{"formula": "Sn2In2Ca", "sg": "Cmmm, no. 65", "xc": "r2SCAN", "average volume per atom [Å³ per atom]": 26.4}
{"formula": "Ir2LaB2", "sg": "I4/mmm, no. 139", "xc": "PBE", "average volume per atom [Å³ per atom]": 15.7}
{"formula": "PtAuTe3", "sg": "R3m", "case": "no spin", "xc": "optB86b-vdW", "average volume per atom [Å³ per atom]": 26.6}
{"formula": "Al2Rh3Mg2", "sg": "I4/mmm, no. 139", "xc": "r2SCAN", "average volume per atom [Å³ per atom]": 14.7}
{"formula": "ScTlO2", "sg": "Pmmn, no. 59", "xc": "r2SCAN", "average volume per atom [Å³ per atom]": 16.7}
{"formula": "CuScSi", "sg": "P6_3/mmc, no. 194", "xc": "r2SCAN", "average volume per atom [Å³ per atom]": 15.9}
{"formula": "ZrNiBe4", "sg": "P-6m2", "xc": "PBEsol", "average volume per atom [Å³ per atom]": 10.7}
{"formula": "SnMgAcH", "sg": "P3m1, no. 156", "xc": "r²SCAN+rVV10", "average volume per atom [Å³ per atom]": 22.8}
{"formula": "CaSeO2", "sg": "P-1", "xc": "optB86b-vdW", "average volume per atom [Å³ per atom]": 16.1}
{"formula": "TaCoSr2O6", "sg": "Fm-3m, no. 225", "xc": "r²SCAN+U", "average volume per atom [Å³ per atom]": 11.7}
{"formula": "BiPb2Ac", "sg": "P4/mmm, no. 123", "xc": "r2SCAN", "average volume per atom [Å³ per atom]": 32.6}
{"formula": "TiNa2O2S", "sg": "C2/c, no. 15", "xc": "HSE06", "average volume per atom [Å³ per atom]": 17.2}
{"formula": "Rh5Y", "sg": "P6/mmm, no. 191", "xc": "r2SCAN", "average volume per atom [Å³ per atom]": 16.6, "experiment": "volume = 16.38 Å³/atom (diffraction)"}
{"formula": "Mg7CaB2", "sg": "P3m1, no. 156", "xc": "PBEsol", "average volume per atom [Å³ per atom]": 19.5}
{"formula": "α-lanthanum metaborate", "xc": "r²SCAN+rVV10", "average volume per atom [Å³ per atom]": 10.4, "experiment": "volume = 10.60 Å³/atom (diffraction)"}
{"formula": "GaSeBr", "sg": "P3m1, no. 156", "xc": "HSE06+D3", "average volume per atom [Å³ per atom]": 26.7}
{"formula": "AlLiCs2Br6", "sg": "Fm-3m, no. 225", "xc": "r²SCAN+rVV10", "average volume per atom [Å³ per atom]": 29.6}
{"formula": "Cr5In3O12", "sg": "I2_13, no. 199", "xc": "r²SCAN+U", "average volume per atom [Å³ per atom]": 11.1}
{"formula": "Ti2KSb2H", "sg": "P4/mmm, no. 123", "xc": "r²SCAN+rVV10", "average volume per atom [Å³ per atom]": 22.8}
{"formula": "MgCuAl", "sg": "Pnma", "xc": "r²SCAN+rVV10", "average volume per atom [Å³ per atom]": 16.0}
{"formula": "La2Ga2I", "sg": "P-6m2", "xc": "r2SCAN", "average volume per atom [Å³ per atom]": 28.4}
{"formula": "TiBH", "sg": "R-3m, no. 166", "xc": "r2SCAN", "average volume per atom [Å³ per atom]": 7.8}
{"formula": "GaInPt", "sg": "F-43m, no. 216", "xc": "r2SCAN", "average volume per atom [Å³ per atom]": 19.8}
{"formula": "BaCs4I6", "sg": "P4/mmm, no. 123", "xc": "r²SCAN+rVV10", "average volume per atom [Å³ per atom]": 46.5}